Simulation summary

## lithium aluminum silicide Li₇AlSi₂ [P2₁/m]
DFT (PBE) results
theoretical band gap: 0.00 eV

## CrB-type BNb
DFT (r2SCAN) results
theoretical band gap: 0.00 eV
experiment: band gap = 0 eV (a metal, no gap)

## Cd₂(OH)₄·3H₂O [C2]
hybrid DFT (HSE06) results
theoretical band gap: 4.35 eV

## thallium gallium fluoride Tl₃GaF₆ [P2₁/c]
DFT (PBE) results
theoretical band gap: 4.07 eV

## Th2NbVN6 [R3]
DD-r2SCANH with spin-orbit coupling results
theoretical band gap: 2.04 eV

## BaPdAl₂Sn intermetallic [P4/nmm]
r2SCAN+rVV10 results
theoretical band gap: 0.00 eV

## silver mercury chloride AgHgCl₄ [P2₁/c]
r2SCAN+rVV10 results
theoretical band gap: 0.00 eV

## Br₂NbSeTe [C2/m]
hybrid DFT (HSE06) results
theoretical band gap: 1.18 eV

## BrCl [Cmcm]
hybrid DFT (HSE06) results
theoretical band gap: 2.98 eV

## CsK2Lu3O6 [Cmcm]
hybrid DFT (HSE06) results
theoretical band gap: 4.91 eV

## Ruddlesden-Popper Ba2ZrO4 [I4/mmm]
DD-r2SCANH with spin-orbit coupling results
theoretical band gap: 5.65 eV

## LiFe2F6 [C2/m]
r2SCAN+U results
theoretical band gap: 0.66 eV

## francium copper vanadium sulfide Fr₂CuVS₄ [Fddd]
hybrid DFT (HSE06) results
theoretical band gap: 2.23 eV

## GeMg₃P₄Rb₂ [C222]
hybrid DFT (HSE06) results
theoretical band gap: 1.64 eV

## S₃SbTl₃ [R3m]
HSEsol results
theoretical band gap: 0.95 eV
experiment: band gap = 1.48 eV (direct)

## niobium mercury carbide Nb₂HgC [P6₃/mmc], non-spin-polarized
DFT (r2SCAN) results
theoretical band gap: 0.00 eV

## Rb2KLuF6 [P21/c]
hybrid DFT (HSE06) results
theoretical band gap: 8.26 eV

## scandium arsenide ScAs [F4̄3m]
hybrid DFT (HSE06) results
theoretical band gap: 2.35 eV
experiment: ScAs (Fm-3m): band gap = 0 eV (metallic, no gap)

## potassium lithium tantalum sulfide KLi₂TaS₄ [Ama2]
hybrid DFT (HSE06) results
theoretical band gap: 3.64 eV

## ordered Rb₀.₅K₀.₅Te [P6̄m2]
hybrid DFT (HSE06) results
theoretical band gap: 1.08 eV

## HfLi₂O₆Te [R3]
r2SCANh results
theoretical band gap: 5.02 eV
experiment: band gap = 3.98 eV (powder)

## rubidium beryllium oxide Rb₂Be₂O₃ [I2₁3]
hybrid DFT (HSE06) results
theoretical band gap: 4.16 eV

## defect chalcopyrite Ga₂S₄Zn
r2SCANh results
theoretical band gap: 3.59 eV

## magnesium beryllium zirconium nitride Mg₃Be₂Zr₂N₆ [R3̄m]
hybrid DFT (HSE06) results
theoretical band gap: 2.14 eV

## NaAcO2 [R-3m]
DFT (r2SCAN) results
theoretical band gap: 3.31 eV

## ZnSc2SeS3 [R-3m]
hybrid DFT (HSE06) results
theoretical band gap: 1.27 eV

## cubic BaSnO3 [Pm-3m]
hybrid DFT (HSE06) results
theoretical band gap: 2.64 eV
experiment: band gap = 3.0 eV (perovskite, approximate)

## TiGe2O6 [Pmn21]
DD-r2SCANH with spin-orbit coupling results
theoretical band gap: 4.01 eV

## bismuth ruthenium selenide BiRuSe [P2₁/c]
hybrid DFT (HSE06) results
theoretical band gap: 0.94 eV

## Rb2NaHoF6 [I4/m]
hybrid DFT (HSE06) results
remark: 4f levels left out
theoretical band gap: 8.74 eV

## lead zinc tungsten oxide Pb₂ZnWO₆ [Pnma]
r2SCANh results
theoretical band gap: 3.53 eV

## F₄Ga₂O₄S [I222]
r2SCAN0 results
theoretical band gap: 7.31 eV